Computed values

Calculations on LaIn2Al (space group P4/mmm) with HSE yield an elastic stiffness coefficient c33 of 102.7 GPa, an elastic stiffness coefficient c44 of 36.17 GPa, a Poisson's ratio νH in the Hill approximation of 0.240, a polycrystalline longitudinal sound velocity of 4.043 km s⁻¹, a polycrystalline transverse sound velocity of 2.364 km s⁻¹ and a Debye temperature derived from elastic moduli of 265.8 K.

With r²SCAN, we obtain for Li2O (dilithium oxide) (space group P4_2/mnm) (-2.4% biaxial strain in the (110) plane) a volume of 9 Å^3/atom. When unstrained Li2O (Fm-3m) is measured, the volume is 8.22 Å³/atom (diffraction).

Calculations on MoN (molybdenum mononitride) (space group P6_3/mmc) with LDA yield an average DOS within approximately ±0.2 eV of the Fermi level of 0.367 states/eV per atom.

With TASK, we obtain for Y3Sc2GaN6 (space group P3m1) (on the lattice of Y3Sc2InN6) a calculated minimum direct energy gap of 1.884 eV.

With r²SCAN, we obtain for Sr2Cu2CoO2S2 (space group I4/mmm) (remark: doubtful: the run may have ended in a false, metastable or unconverged electronic or spin state) a formation enthalpy of -1.5 eV atom⁻¹.

With MACE-MPA-0 (machine-learned potential), we obtain for HfZr2N (space group C2) (-0.5% uniaxial strain along [100]) a volume of 18 Å^3/atom.

Calculations on rhombohedral barium metatitanate (-0.8% biaxial strain in the (11-20) plane) with HISS yield a calculated E_gap of 4.6 eV. Experiment gives unstrained BaTiO3 (tetragonal, P4mm) a band gap of 3.3 eV.

With HSE, we obtain for Au2In2SnSb (space group R3m) a formation enthalpy of -0.1 eV atom⁻¹.